## α-germanium(II) sulfide
DD-r²SCANH with spin-orbit coupling results
calculated VBM–CBM gap: 1.74 eV
experimental value: band gap 1.77 eV (298 K)

## ordered Ag2Sn0.125Si0.875S3 (P1)
r²SCANh results
calculated VBM–CBM gap: 2.29 eV

## La4Au2O (Fd-3m)
r2SCAN results
calculated VBM–CBM gap: 0.00 eV

## Ta2S (P4/nmm)
r²SCAN+rVV10 results
calculated VBM–CBM gap: 0.00 eV

## Mg16Ta7VN24 (Pm), spin polarisation off
r²SCANh results
calculated VBM–CBM gap: 3.65 eV

## beta-NaFeO2-type cadmium germanium nitride
DD-RSH-CAM with spin-orbit coupling results
calculated VBM–CBM gap: 2.53 eV

## Mg15Si (P-6m2)
r2SCAN results
calculated VBM–CBM gap: 0.00 eV

## Ag16Al8B8OS31 (P1)
an optimally tuned hybrid with spin-orbit coupling results
calculated VBM–CBM gap: 3.43 eV

## LiTa3O8 (P21/c)
DD-r²SCANH with spin-orbit coupling results
calculated VBM–CBM gap: 5.99 eV

## GST-124 (R-3m)
HSE06+D3 results
calculated VBM–CBM gap: 0.18 eV

## CsNdCdTe3 (Cmcm)
HSE06 results
remark: 4f levels left out
calculated VBM–CBM gap: 2.14 eV

## Mg2HgSe3 (Cmc21)
G0W0 with spin-orbit coupling results
calculated VBM–CBM gap: 2.71 eV

## Cu2HgIn2S5 (C2221)
HSE06 results
calculated VBM–CBM gap: 0.97 eV

## MgCr2F12 (R-3)
HSE06 results
calculated VBM–CBM gap: 2.65 eV

## SrCd2Sb2 (P-3m1)
HSE06 with spin-orbit coupling results
calculated VBM–CBM gap: 0.40 eV

## Er2C2Te (C2/m)
HSE06 results
remark: 4f levels left out
calculated VBM–CBM gap: 0.00 eV

## BaSn2Cl6 (C2/m)
HSE06+D3 results
calculated VBM–CBM gap: 3.91 eV

## Ni2RhS4 (Imma)
r2SCAN results
calculated VBM–CBM gap: 0.00 eV

## BiAlTeCl4 (I-4)
HSE06 results
calculated VBM–CBM gap: 2.85 eV

## Ag2SiTe2Se (Cmc21)
HSE06 results
calculated VBM–CBM gap: 1.07 eV

## NbSi15B8P8 (C2)
r²SCANh results
calculated VBM–CBM gap: 0.85 eV

## BiIn3Te2 (P-3m1)
HSE06 results
calculated VBM–CBM gap: 0.00 eV

## GdAgTe2 (P-421m)
HSE06 results
calculated VBM–CBM gap: 1.47 eV

## SrAg2SnS4 (I222)
HSE06 with spin-orbit coupling results
calculated VBM–CBM gap: 1.11 eV

## KSnSb (P63mc)
HSE06+D3 results
calculated VBM–CBM gap: 0.82 eV
experimental value: optical gap 0.54 eV (from a Tauc plot for an indirect gap, at an unstated temperature, by diffuse reflectance)

## wurtzite-derived zinc silicon nitride
HSE06 results
calculated VBM–CBM gap: 4.91 eV

## zirconium diphosphate (Pnnm)
PBE0 results
calculated VBM–CBM gap: 6.89 eV

## Cu8Sn3MoSe4S8 (Cm)
HSE06 results
calculated VBM–CBM gap: 0.66 eV

## Y7Cu3Te12 (P1)
HSE06 results
calculated VBM–CBM gap: 1.02 eV

## BaMn2O4 (Pbcm)
HSE06 results
calculated VBM–CBM gap: 4.06 eV

## In7TiV8O32 (C2/m)
HSE06 results
calculated VBM–CBM gap: 2.11 eV

## Mo27C26 (P-6m2), spin polarisation off
r2SCAN results
calculated VBM–CBM gap: 0.00 eV